Within HSE, Sc₄Pd₂AuGa(101̄0) surface (R3̄m) (5.4-Å-thick slab) is found to have a work function of 3.4 eV.
Within r2SCAN+D3(BJ), Zr substituting for Cu (Zr_Cu) (site 2 of 2) in kesterite CZTSe (site fraction 1/10) (remark: doubtful) is found to have a substitution energy of -0.3 eV.
Within r²SCAN, neutral antisite Y on the Cu sublattice (Y_Cu) in Y₃CuO (Cmcm) (30 atoms per supercell) is found to have a density of states within about 0.4 eV of the Fermi level of 0.750 states/eV per atom.
BaPt (P6₃/mmc) was studied in GGA-PBEsol, where its volume equals 30 Å³ per atom. As measured, it has a volume of 30.01 Å³/atom (293 K, diffraction).
Within HSE, ordered CaMg₀.₅Zn₁.₅ (P6₃/mmc) is found to have a density of states within about 0.4 eV of the Fermi level of 0.435 states/eV per atom.
Within vdW-DF-C09, LaY₂B₆ (R3̄m) is found to have a formation energy of -0.6 eV per atom.
rutile chromium dioxide was studied in r²SCAN, where its volume equals 9 Å³ per atom. Measurements on CrO2 (P42/mnm) find a volume of 9.50 Å³/atom (diffraction).
Within LDA, As substituting for S (next to 3 Re) in TaRe3S4Te4 (R3m) (1 in 16) (remark: doubtful: it includes the strain energy of another functional's geometry) is found to have a substitution energy of 1.3 eV.